DFT results

formula; space group; system; experimental value; functional; calculated bandgap energy [eV]
β-Ga2Se3; Cc; on the r2SCAN structure; band gap 1.98 eV (β, 300 K, indirect, optical absorption); r2SCAN0; 3.03
monoclinic KClO3; -; -; band gap 8.0 eV (reflection and photoemission yield spectra); HSE06; 7.40
Pb7O7BBr3; C2/c; -; -; PBE0; 3.62
YbCl2; Pbca; -; -; r2SCAN, corrected for spin-orbit coupling; 0.81
tetragonal CsPb2Br5; I4/mcm; on the r2SCAN+rVV10 structure; optical gap 3.8 eV (powder, diffuse reflectance onset); QSGW; 5.73
Ca4LaO10B3; Cm; -; -; BEEF-vdW; 4.44
BeLi2F4; R-3; -; -; HSE06+D3; 10.13
cubic Y2O3; Ia-3; geometry optimized with r2SCAN; band gap 5.6 eV (approximate); DD-r2SCANH with spin-orbit coupling; 6.81